La2SeS2 [Pnma] / r²SCAN / magnetization M: 0.00 μB per atom
pyrochlore lead titanium oxide / r²SCAN+rVV10 / average volume per atom: 13.3 Å³ per atom [measured: PbTiO3 (P4mm): volume 12.62 Å³/atom (298 K, diffraction)]
Ca-Co-Ni compound CaCo2Ni3 [P6/mmm] / r²SCAN / magnetization M: 0.93 μB per atom
ScMoB3 (scandium molybdenum boride) [Cmcm] / r²SCAN / enthalpy of formation: -0.76 eV atom⁻¹